We ran PBEsol+D3 on Li2O [Fm-3m] and found that its V/N is 7.9 Å3/atom. In the lab, Li2O (Fm-3m) shows a volume of 8.18 Å³/atom (diffraction). When BaMn2PAs [I4mm] is calculated with PBEsol+DMFT, the largest persistent d-electron local moment in the paramagnet is 1.895 μB and the highest instantaneous on-site magnetic moment of the d electrons is 2.608 μB. When Cd$_{4}$Pt$_{2}$InAl [P$\bar{6}$m2, hexagonal] (in the Mg$_{4}$Pt$_{2}$InAl lattice) is calculated with DFT (LDA), the average DOS within approximately ±0.2 eV of the Fermi level is 0.228 states/eV per atom. When ScKTe$_{2}$ [R3m, rhombohedral] is calculated with DFT-r2SCAN, the effective mass of electrons is 0.86 mₑ. When RbNaPH [P3m1, trigonal] is calculated with DFT (LDA), the heat of formation is -0.39 eV/atom. When B$_{4}$P$_{3}$Sb [Amm2, orthorhombic] (+0.75% [001] uniaxial strain) is calculated with DFT-HSE06, the calculated bandgap is 1.01 eV. When zirconium monoarsenide [P6$_{3}$/mmc, hexagonal] (atoms initially in the NiAs-type arrangement) is calculated with RPA@r2SCAN (remark: doubtful: it includes the strain energy of another functional's geometry), the heat of formation is -1.17 eV/atom. When B1 aluminium nitride is calculated with PBEsol+D3(BJ) (remark: doubtful: it includes the strain energy of another functional's geometry), the energy relative to wurtzite is 49.84 meV/atom.